Hg2PoTe (P2/m) was studied in r2SCAN+rVV10, where its V/N equals 34.3 Å³/atom.
Within r2SCAN, GeMg4Ni (P4/nbm) is found to have a V/N of 18.9 Å³/atom.
Within r2SCAN+rVV10, Cu2P2Th (P-3m1) is found to have a V/N of 17.9 Å³/atom. Experiment gives it a volume of 18.18 Å³/atom (diffraction).
Within r2SCAN+rVV10, hexagonal MoTe2 is found to have a V/N of 25.7 Å³/atom. Measurements on it find a volume of 24.96 Å³/atom (diffraction).
CsGeP3Zn2 (Ama2) was studied in r2SCAN, where its V/N equals 22.5 Å³/atom.
Within r2SCAN+U, Fe2O5Ti (Pbcn) is found to have a V/N of 10.6 Å³/atom. In the lab, Fe2O5Ti (C2/c) shows a volume of 10.43 Å³/atom (diffraction).
Within r2SCAN+U, ZnPt3O6 (Cmmm) is found to have a V/N of 11.2 Å³/atom.
Ca2Fe4GdNaO24Ti8 (Pmm2) was studied in r2SCAN+U, where its V/N equals 10.7 Å³/atom.